Computed values

- MgCdSeTe (Pmn2₁): PET-OMat-S (machine-learned potential) cell volume per atom 31.5 Å³ per atom
- TiCdBaSe₄ (P2₁/m), +1% (100) biaxial strain: DFT-r2SCAN cell volume per atom 29.8 Å³ per atom
- ZrCdN₂ (P3m1): PET-MAD-S 1.6 (machine-learned potential) cell volume per atom 13.9 Å³ per atom
- K₂H₂Te (C2/c): DFT-PBEsol cell volume per atom 26.5 Å³ per atom
- Bi₂Sr₃O₄Te₂ (R-3m): SevenNet-l3i5+D3(BJ) (machine-learned potential) cell volume per atom 21.4 Å³ per atom
- GaPrO₃ (Pm-3m): DFT-PBEsol cell volume per atom 11.3 Å³ per atom
- InRu₄Sc₅ (P4/mmm): DFT-HSE06 cell volume per atom 17.5 Å³ per atom
- BaCu2SiSe4 (I222): DFT-HSE06 cell volume per atom 25.5 Å³ per atom
- PtEu (P6₃/mmc): PET-OMat-S (machine-learned potential) cell volume per atom 26.0 Å³ per atom
- InCaI₃ (R3m): r²SCAN+rVV10 cell volume per atom 46.0 Å³ per atom
- Y3Cu2Au (P4/mmm): HSEsol cell volume per atom 21.3 Å³ per atom
- Al₅Co₄Zr (P4/mmm): DFT-PBEsol cell volume per atom 12.7 Å³ per atom
- ScYNa₂Te₄ (P2/m): PET-OMat-S (machine-learned potential) cell volume per atom 30.8 Å³ per atom
- RuRbO₂ (C2/c), pressure: 1.5 GPa: MACE-MPA-0 (machine-learned potential) (remark: doubtful: it relaxed to a cell whose proportions differ from the given one's by over 8%) cell volume per atom 20.1 Å³ per atom
- GaTi₃ (I4/mmm), +1% (001) biaxial strain: PET-OMat-S (machine-learned potential) cell volume per atom 16.6 Å³ per atom [lab value: unstrained GaTi3 (P63/mmc): volume 16.54 Å³/atom (diffraction)]
- Ag8In (I4/mmm): DFT-PBEsol cell volume per atom 17.1 Å³ per atom